Task: estimate the rev-vdW-DF2 result for a neutral S-on-Se antisite (site 1 of 3) in Sb4SSe3Te2 (P1) (30-atom cell, from the pure elements).
Answer: formation enthalpy -0.08 eV

Q: What does r2SCAN give for Hf2NbO8V (No. 82)?
A: The atomic volume is 10.7 Å3/atom.

When the (111) surface of Pd (Fm-3m) is measured, the work function is 5.55 eV ((111) face).
Q: What does PBE give for the (1 1 1) surface plane of Pd (slab thickness = 6.8 Å)?
A: The work function φ is 5.24 eV.

Experimentally, undoped O5Ta2 (phase not stated) has a band gap of 3.9 eV.
Task: estimate the PBE0@PBE result for nitrogen on the oxygen site (site 2 of 3) in O5Ta2 (No. 65) (with 5% nitrogen) (remark: doubtful).
Answer: computed largest eigenvalue gap in the neighborhood of the Fermi level 2.867 eV

Q: What does SevenNet-0 (machine-learned potential) give for a neutral aluminum-site vacancy (site 1 of 3) in Al3Hf (No. 12) (Al-rich environment, 32 atoms per supercell)?
A: The formation enthalpy is 1.54 eV.

Q: What does SevenNet-l3i5+D3(BJ) (machine-learned potential) give for a freestanding sheet of ordered AlTe0.5Se0.5 (No. 160) (4 monolayers)?
A: The energy of cleavage is 0.24 J/m².

Q: What does PBE+D3 give for AgInSTe (No. 160)?
A: The density of states N(E) averaged over approximately E_F ± 0.4 eV is 0.352 states/eV per atom.

Task: estimate the LDA result for Ca6SnPbO2 (Fm-3m).
Answer: E_f -1.93 eV/atom

Task: estimate the HSE06@PBE result for the (11-20) surface plane of AgClLi3P (No. 160) (slab thickness = 14.2 Å).
Answer: electron affinity 2.61 eV

Task: estimate the r2SCAN+D3(BJ) result for a sheet of Ga4Se3S (Cm) (1 layer).
Answer: energy of cleavage 0.26 J/m²

Task: estimate the rev-vdW-DF2 result for a neutral O vacancy (site 2 of 2) in NiPO3 (C2/m) (30-atom cell) (remark: not the ground state).
Answer: net spin magnetization integrated over the cell 10 μ_B and max. atomic spin moment m_s 1.547 μ_B

Task: estimate the SevenNet-0 (machine-learned potential) result for the (1 1 0) surface plane of AgPS3 (No. 12) (slab thickness = 11.3 Å).
Answer: γ_surf 0.02 J/m²

Task: estimate the r2SCAN result for Ge8SiSn3 (No. 157).
Answer: density of states N(E) averaged over approximately E_F ± 0.4 eV 0.081 states/eV per atom and energy relative to the composition-weighted average of SnGe3 and SnSi3 in their P3m1 forms 5.507 meV per atom

Task: estimate the r2SCAN+D3(BJ)-ATM result for the (1 1 0) surface plane of MoRu (No. 221) (slab thickness = 8.8 Å) (remark: doubtful: the cells may differ in a second way, such as a distortion that only some of them made, so their differences needn't come from the stated change).
Answer: γ_surf 2.15 J/m²

Task: estimate the PW91 result for the neutral hydrogen interstitial in BNi2 (No. 140) (supercell size: 24 atoms).
Answer: density of states N(E) averaged over approximately E_F ± 0.4 eV 0.570 states/eV per atom

Task: estimate the SevenNet-l3i5 (machine-learned potential) result for ordered Mg0.75Zn0.25O (No. 221).
Answer: atomic volume 9.8 Å3/atom